When Rh3Pt2 (R-3m, #166) is calculated with SevenNet-l3i5 (machine-learned potential), the B0 is 246 GPa.
When Sn2CuTe2F2 (P-4m2, #115) is calculated with HSE06, the theoretical bandgap is 0.00 eV.
When MgScAlTe4 (I-4, #82) is calculated with PET-OMAD-S (machine-learned potential), the stiffness matrix element C44 is 12.21 GPa, the Poisson's ratio νH in the Hill approximation is 0.315, the longitudinal wave velocity of the polycrystalline aggregate is 2.946 km s⁻¹, the polycrystalline transverse sound velocity is 1.531 km s⁻¹ and the θD from the mean sound velocity is 159.0 K.
When Ta4Mo3 (C2/m, #12) is calculated with r2SCAN, the a is 10.34 Å, the unit-cell parameter b is 3.225 Å, the lattice parameter c is 7.167 Å, the crystallographic density Dx is 14.19 g/cm^3, the avg. NN distance rNN is 2.752 Å and the lattice angle β of the conventional cell is 97.58 °.
We ran PBEsol on Al3B4N6As (R3m) (-0.8% biaxial strain in the (0001) plane) and found that its average DOS within approximately ±0.4 eV of the Fermi level is 0.064 states/eV per atom, its ΔE vs. the undeformed cell is 1.954 meV atom⁻¹ and its average of the two in-plane principal stresses (tension taken as positive) is -3.775 GPa.
We ran PET-MAD-S 1.6+D3(BJ) (machine-learned potential) on ordered Hg0.5Zn0.5S0.75Se0.25 (R3m, #160) and found that its isotropic shear modulus μ (Hill approximation) is 19.40 GPa, its VRH-averaged elastic modulus E is 52.75 GPa, its stiffness matrix element C11 is 89.02 GPa, its stiffness matrix element C12 is 46.68 GPa, its stiffness matrix element C13 is 45.13 GPa and its stiffness matrix element C33 is 114.4 GPa.
We ran r2SCAN on Ba2UZnO6 (Fm-3m) (remark: doubtful) and found that its harmonic mean of the directional hole effective masses is 1.362 m_0.
We ran BLYP on TaNbO5 (Pm) (at 10 GPa) and found that its volume is 13.2 Å3/atom.
When CH7Ga3O (P-1, #2) (pressure: 1.5 GPa) is calculated with HSE06+BSE, the ground-state direct-exciton binding energy is 0.833 eV and the lowest bright exciton energy is 2.602 eV.
When Al4BP5 (I-4m2, #119) is calculated with MACE-MPA-0 (machine-learned potential), the isotropic shear modulus μ (Hill approximation) is 43.45 GPa, the VRH-averaged elastic modulus E is 113.5 GPa, the stiffness matrix element C11 is 162.3 GPa, the stiffness matrix element C12 is 48.46 GPa, the stiffness matrix element C13 is 79.25 GPa and the stiffness matrix element C33 is 142.5 GPa.
When TiSe2 (Pa-3, #205) is calculated with rev-vdW-DF2, the polycrystalline transverse sound velocity is 2.430 km s⁻¹ and the θD from the mean sound velocity is 295.3 K. Measurements on TiSe2 (hexagonal layered, charge density wave state, P-3m1) find a Debye temperature of 251 K (powder, calorimetric, heat capacity).
When SrO (P63/mmc, #194) (biaxial ε∥ = -2%, (11-20) plane) is calculated with HSE06, the a is 3.512 Å, the lattice parameter c is 6.083 Å, the crystallographic density Dx is 5.211 g/cm^3, the avg. NN distance rNN is 2.525 Å, the distance from strontium to the closest atom in its first coordination shell is 2.525 Å and the maximum first-shell Sr–neighbour separation r_max is 2.560 Å. When unstrained SrO (cubic, Fm-3m) is measured, the density is 5.1 g/cm³ (298 K).
When NaBiPb2O6 (C2/m, #12) is calculated with MACE-MPA-0 (machine-learned potential), the isotropic shear modulus μ (Hill approximation) is 25.24 GPa, the VRH-averaged elastic modulus E is 65.42 GPa, the Poisson's ratio νH in the Hill approximation is 0.296, the longitudinal wave velocity of the polycrystalline aggregate is 3.489 km s⁻¹, the polycrystalline transverse sound velocity is 1.878 km s⁻¹ and the θD from the mean sound velocity is 241.7 K.
When ordered Mg0.75Cd0.25O (Cmmm, #65) is calculated with PBEsol (remark: doubtful), the harmonic mean of the directional hole effective masses is 0.979 m_0.
We ran PBEsol+SOC on LiCrS2 (P-3m1, #164) (remark: not the ground state) and found that its maximum spin magnetic moment on a single atom is 2.847 μ_B and its maximum absolute m_orb over all atomic sites is 0.019 μ_B. In experiments on LiCrS2 (P-3m1), the ordered moment is 2.26 μB (for Cr, by neutron scattering).
When Nb5V2 (I4/mmm, #139) (under biaxial strain of -3.6% in the (001) plane, other dimensions fixed) is calculated with r2SCAN, the avg. NN distance rNN is 2.697 Å, the distance from vanadium to the closest atom in its first coordination shell is 2.596 Å and the maximum first-shell V–neighbour separation r_max is 3.242 Å.
When SiC (P3m1) (+1% uniaxial strain along [1-100]) is calculated with EV93, the strong optical absorption onset E_onset at 10 μm⁻¹ is 4.778 eV, the reflectance R at λ = 589 nm is 21.48 %, the optical constant n at 589 nm is 2.728, the k at 589 nm is 0.000, the optical constant n at 193 nm is 3.994 and the k at 193 nm is 1.658. Experiment gives unstrained SiC (6H, P63mc) a refractive index of 2.655.
When ordered HgSe0.8Te0.2 (P3m1, #156) is calculated with PET-OMAD-S (machine-learned potential) (remark: without LO-TO splitting), the ω_max(Γ) is 176 cm-1.
When URuB4 (Cmmm) (+2% uniaxial strain along [001]) is calculated with HSEsol, the theoretical bandgap is 0.00 eV.
When Sr2Ti2Sb2OF2 (I4/mmm, #139) (biaxial ε∥ = -1%, (001) plane) is calculated with SevenNet-0 (machine-learned potential), the volume is 19.9 Å3/atom.
We ran r2SCAN on PtGa (Pm-3m, #221) (keeping the PtAl lattice) and found that its avg. NN distance rNN is 2.655 Å and its Ga-site bond length averaged over the 8 nearest neighbours is 2.655 Å.
When Ga2AlPAs2 (Imm2, #44) is calculated with PBEsol, the theoretical direct gap Eg,dir is 1.112 eV.
We ran HSE06+BSE on YBr3 (R-3) and found that its ground-state direct-exciton binding energy is 1.447 eV, its lowest bright exciton energy is 4.096 eV and its n_BSE(589 nm) is 1.984.
When Sr3In2O5Te (P4/mmm, #123) is calculated with TASK, the theoretical bandgap is 1.23 eV.